Simulation summary

| Formula | Symmetry | Case | Theory | Result | expt. |
|---|---|---|---|---|---|
| NbAs | I4_1md, no. 109 | under biaxial strain of -3% in the (100) plane | GGA-PBEsol | strain energy per atom 25.57 meV/atom; mean in-plane stress σ∥ (positive = tensile) -8.029 GPa | - |
| MoWTa2C4 | Amm2, no. 38 | under biaxial strain of +3% in the (010) plane | r²SCAN+SOC | DOS within ~0.2 eV of EF 0.590 states/eV per atom | - |
| Sb2STe2 | - | atomically thin sheet, in-plane εxx = εyy = +2.25% | SevenNet-l3i5 (machine-learned potential) | strain energy per atom 5.725 meV/atom; average in-plane stress (tensile positive) 1.300 N/m | - |
| CuGd2O4 | I4/mmm, no. 139 | uniaxial strain ∥ [110]: -1% | MACE-MPA-0 (machine-learned potential) | volume per atom 13 Å3/atom | unstrained CuGd2O4 (I4/mmm): volume = 12.75 Å³/atom (diffraction) |